Computed values

crystal; space group; system; method; remark; result; observed
ZnCdMg2Te4; R3m; (11-20) slab, 11.2 Å thin film; DFT-HSE06; -; E_surf 0.3 J m⁻²; -
Zn3HgTe4; Pmm2; neutral F in an interstitial position, 32-atom cell, μi = μi(pure element); r2SCAN+SOC; doubtful: it includes the strain energy of another functional's geometry; ΔEf -2.1 eV; -
ErH3O3; P63/m; -; MACE-MPA-0 (machine-learned potential); not the ground state; cell volume per atom 8 Å³/atom; volume = 8.50 Å³/atom (diffraction)
V3Te; Pm-3n; I at the Te position, 1 out of 8; MS-B86bl; doubtful: it includes the strain energy of another functional's geometry; substitution energy E_sub 2.4 eV; -
Cu7Ag; Cmmm; Au at the Ag position, 1 out of 4; r2SCAN+D3(BJ)-ATM; -; DOS near EF (about ±0.4 eV) 0.280 states/eV per atom; -
MgYCu4; F-43m; -; DFT-HSE06; -; DOS near EF (about ±0.4 eV) 0.336 states/eV per atom; -
Pt3Mg5; P-1; neutral Mg monovacancy (site 2 of 3), calculated in a cell of 32 atoms; DFT-r2SCAN; -; DOS near EF (about ±0.4 eV) 0.328 states/eV per atom; -
Zn2CdMg3O6; C222; neutral Zn monovacancy, 48-atom cell, μi = μi(pure element); r2SCAN+D3(BJ)-ATM; doubtful: it includes the strain energy of another functional's geometry; ΔEf 6.7 eV; -
Nb8Ti; I4/mmm; Ta at the Nb position (next to 6 Nb and 2 Ti), 1 out of 24; DFT-r2SCAN; -; DOS near EF (about ±0.4 eV) 1.407 states/eV per atom; -
Ir2Co3Ag; P3m1; (11-20) surface, 4.0 Å film; DFT-PBEsol; -; WF 4.6 eV; -
Ni3Au2CuSn6; P-31m; (10-10) surface, 18.3 Å film; DFT-r2SCAN; -; E_surf 1.1 J m⁻²; -
In3Ti3Sc; P63/m; (0001) slab, 11.7 Å thin film; DFT-HSE06; -; DOS near EF (about ±0.2 eV) 0.534 states/eV per atom; -
TaTiAlO6; P42nm; (100) slab, 9.2 Å thin film; DFT-HSE06; -; theoretical band-gap energy 4.2 eV; -
wurtzite zinc selenide; P63mc; W at the Zn position, 1 out of 18; DFT-PBEsol; doubtful: the moment doesn't fit the electron count, so bands are partly filled on this k-mesh; "net spin magnetisation per cell 3.75 μB; largest atomic spin magnetic moment 2.017 μB"; -
Hg2Cd3Se5; Cm; Te at the Se position (site 3 of 5), 1 out of 15; PET-OMat-S (machine-learned potential); -; substitution energy E_sub 0.3 eV; -
HgAg2Yb3Ge3; Amm2; -; DFT (LDA); -; DOS near EF (about ±0.4 eV) 0.455 states/eV per atom; -
Sn2AgZr; P4/mmm; -; DFT-HSE06; -; DOS near EF (about ±0.4 eV) 0.419 states/eV per atom; -
Tl2S2Te; Cmc21; (110) surface, 5.9 Å film; mTASK; -; ionization potential 4.4 eV; -
GeSb4STe6; P-3m1; Hf at the Sb position (next to 6 Te), 1 out of 12; HLE17; -; "theoretical largest spacing between adjacent energy levels near the Fermi level 0.690 eV; theoretical HOMO-LUMO gap 0.000 eV"; -
SrSbO3; R3; -; DD-RSH-CAM; -; theoretical band-gap energy 4.1 eV; -
Ga6PAs5; P31m; neutral Ga monovacancy (site 3 of 3), calculated in a cell of 36 atoms; DFT-HSE06; -; "theoretical largest spacing between adjacent energy levels near the Fermi level 0.818 eV; net spin magnetisation per cell 1 μB; largest atomic spin magnetic moment 0.120 μB"; -
K2NiF4-type barium orthostannate; -; Be at the Sn position, 1 out of 5; DFT-r2SCAN; -; "net spin magnetisation per cell 2 μB; largest atomic spin magnetic moment 0.420 μB"; -
Ca4Au2Ge; R-3m; (10-11) surface, 8.6 Å film; DFT-r2SCAN; -; WF 2.6 eV; -
La2PAs; P4/mmm; -; OFR2; -; DOS near EF (about ±0.2 eV) 0.062 states/eV per atom; -